Calculated properties

trigonal SnSi3 [#156]; GFN1-xTB (tight binding) (remark: without LO-TO splitting); maximum zone-center phonon frequency (no LO-TO splitting): 466 1/cm
Sr4Pb3 [I-43d]; DFT (PBE) (remark: without LO-TO splitting); maximum zone-center phonon frequency (no LO-TO splitting): 106 1/cm
GaTe, sheet; PET-OMat-S+D3(BJ) (machine-learned potential) (remark: without LO-TO splitting); maximum zone-center phonon frequency (no LO-TO splitting): 280 1/cm
ReO3-type WO3; WC (remark: without LO-TO splitting); maximum zone-center phonon frequency (no LO-TO splitting): 601 1/cm
monoclinic ZnCdMg4O6 [#10]; SevenNet-0+D3(BJ) (machine-learned potential) (remark: without LO-TO splitting); maximum zone-center phonon frequency (no LO-TO splitting): 620 1/cm
trigonal MgSiN2 [#156], on the lattice of MgGeN2; r2SCAN meta-GGA (remark: without LO-TO splitting); maximum zone-center phonon frequency (no LO-TO splitting): 997 1/cm; vs experiment: unstrained MgSiN2 (wurtzite-derived orthorhombic, Pna21): highest zone-centre phonon 1026 cm⁻¹ (powder, Raman)
monoclinic Be3HgS4 [#6], at 4.5 GPa; DFT (PBEsol) (remark: without LO-TO splitting); maximum zone-center phonon frequency (no LO-TO splitting): 640 1/cm
ZrNbCN [P4/mmm], -1% uniaxial strain along [001]; CHGNet 0.3.0 (machine-learned potential) (remark: without LO-TO splitting); maximum zone-center phonon frequency (no LO-TO splitting): 474 1/cm
γ-InSe [R3m], +2.25% uniaxial strain along [11-20]; PET-MAD-S 1.6+D3(BJ) (machine-learned potential) (remark: without LO-TO splitting); maximum zone-center phonon frequency (no LO-TO splitting): 230 1/cm; vs experiment: unstrained InSe (gamma (layered), R3m): highest zone-centre phonon 227 cm⁻¹ (Raman)
ceria (CeO2) [Fm-3m]; r2SCAN meta-GGA (remark: without LO-TO splitting); maximum zone-center phonon frequency (no LO-TO splitting): 435 1/cm; vs experiment: highest zone-centre phonon 465 cm⁻¹ (fluorite)
InAlO3 [I4/mcm]; DFT (PBEsol) (remark: without LO-TO splitting); maximum zone-center phonon frequency (no LO-TO splitting): 880 1/cm
orthorhombic GeSi2 [#44], +0.8% biaxial strain in the (001) plane; GFN1-xTB (tight binding) (remark: without LO-TO splitting); maximum zone-center phonon frequency (no LO-TO splitting): 427 1/cm
YSc2N3 [P-3m1]; r2SCAN meta-GGA (remark: without LO-TO splitting); maximum zone-center phonon frequency (no LO-TO splitting): 635 1/cm
rhombohedral PdPtCs4 [#166]; DFT (PBEsol) (remark: without LO-TO splitting); maximum zone-center phonon frequency (no LO-TO splitting): 61 1/cm
ZnSiO3 [C2/m], +2% uniaxial strain along [010]; rigid-ion Morse (force field) (remark: doubtful: it relaxed to a cell whose proportions differ from the given one's by over 8%; without LO-TO splitting); maximum zone-center phonon frequency (no LO-TO splitting): 953 1/cm
WS2, 2D sheet, +2% biaxial strain in its plane; GFN1-xTB (tight binding) (remark: without LO-TO splitting); maximum zone-center phonon frequency (no LO-TO splitting): 436 1/cm